DFT results

Q: What does r²SCAN give for CdPd<sub>2</sub> (C2/m)?
A: The density is 11.09 g/cm³, the mean distance to the nearest neighbour is 2.764 Å, the lattice constant a is 8.515 Å, the lattice constant b is 4.186 Å, the lattice constant c is 5.589 Å and the β of the conventional cell is 102.0 °.

Task: estimate the DSH result for orthorhombic barium indate (uniaxial strain ∥ [010]: +2%, transverse dimensions constant).
Answer: calculated smallest direct gap 3.063 eV
As measured, Ba2In2O5 (Ima2) has an optical gap of 2.94 eV (at an unstated temperature, by diffuse reflectance spectroscopy, on a polycrystal).

Q: What does HSE06 give for Ga2Al4Sb3As3 (P3m1)?
A: The calculated smallest direct gap is 0.968 eV.

Task: estimate the HSE06 result for Bi<sub>3</sub>Ca<sub>7</sub>O<sub>2</sub> (I4/mmm) (biaxially strained by +2.4% in the (001) plane, cell otherwise fixed).
Answer: calculated band gap 0.00 eV

Q: What does PBEsol give for Ba2SnTiO6 (Fm-3m) (-1.5% uniaxial strain along [110])?
A: The energy relative to the unstrained cell is 2.638 meV/atom and the uniaxial stress, positive in tension is -4.066 GPa.

Task: estimate the HSE06 result for AuVTi<sub>2</sub> (Ama2).
Answer: transverse speed of sound in a polycrystal 3.251 km/s and elastic Debye temperature 431.0 K

Task: estimate the r²SCAN result for double perovskite barium nickel tungstate.
Answer: net magnetic moment 0.20 μB/atom

Task: estimate the r²SCAN result for hexagonal tungsten carbide (-3% uniaxial strain parallel to [11-20]).
Answer: lattice constant a 2.910 Å, lattice constant c 2.847 Å, density 15.90 g/cm³, mean distance to the nearest neighbour 2.182 Å, shortest distance from C to its first shell of neighbours 2.182 Å and longest distance from C to its first shell of neighbours 2.206 Å
Measurements on unstrained WC (P-6m2) find a density of 15.8 g/cm³ (297 K, approximate). Measurements on unstrained WC (hexagonal, P-6m2) find a = 2.907, c = 2.837 Å.

Q: What does r²SCAN give for BeMg3S2Te2 (R3m)?
A: The volume is 25.3 Å³/atom.

Q: What does HSE06 give for AgNi<sub>2</sub>Sc<sub>3</sub> (P4/mmm) (using the Sc<sub>3</sub>Pd<sub>2</sub>Ag cell parameters)?
A: The density of states within about 0.2 eV of the Fermi level is 0.508 states/eV per atom.

Task: estimate the PBEsol result for ZnCd<sub>2</sub>Mg<sub>3</sub>Te<sub>6</sub> (P-4m2) (+1% uniaxial strain parallel to [001]).
Answer: calculated smallest direct gap 1.440 eV

Task: estimate the rev-vdW-DF2 result for ordered Ga<sub>0.5</sub>Al<sub>0.5</sub>S (P-6m2).
Answer: mean electron effective mass 0.66 m_e

Task: estimate the MACE-MPA-0 (machine-learned potential) result for BaCrPO6 (P312) (lattice fixed to that of BaMoPO6).
Answer: elastic constant C11 35.83 GPa, elastic constant C12 165.1 GPa, elastic constant C13 37.73 GPa, elastic constant C33 112.7 GPa and elastic constant C44 20.08 GPa

Task: estimate the EAM (force field) result for Ag<sub>2</sub>PdPtFe<sub>6</sub> (P4mm) (remark: doubtful: it relaxed to a cell whose proportions differ from the given one's by over 8%).
Answer: volume 13.4 Å³/atom

Task: estimate the HSE06 result for Ba2CoZnN (P4/mmm).
Answer: lowest optical phonon at the zone centre (negative if imaginary) 38.13 cm⁻¹

Q: What does LAK give for ordered Sn<sub>1.25</sub>Si<sub>0.75</sub>Pb (P3m1)?
A: The density of states within about 0.4 eV of the Fermi level is 0.174 states/eV per atom.